Computed values

EAM (force field) run on Ag₃Au₃Cu (Imm2, #44) finished: incompressibility = 143 GPa
HSE06 run on Ru₂Si (Pnma, #62), Mn substituting for Ru (MnRu) (site 2 of 2), 1 of 16 replaced finished: DOS within ~0.4 eV of E_F = 0.465 states/eV per atom, spin polarization near the Fermi level = 0.72 %, net μ_spin per cell = 2.641 Bohr magnetons, largest on-site spin moment = 3.760 Bohr magnetons
SCAN run on (100)-oriented Rb₂MgCl₂Br₂ surface (I4/mmm, #139), 12.5-Å-thick slab finished: electron affinity χ = 1.56 eV
MACE-MPA-0 (machine-learned potential) run on BiInO3 (Pnma) finished: average volume per atom = 14.2 Å3/atom; vs experimental value: volume = 13.99 Å³/atom (diffraction)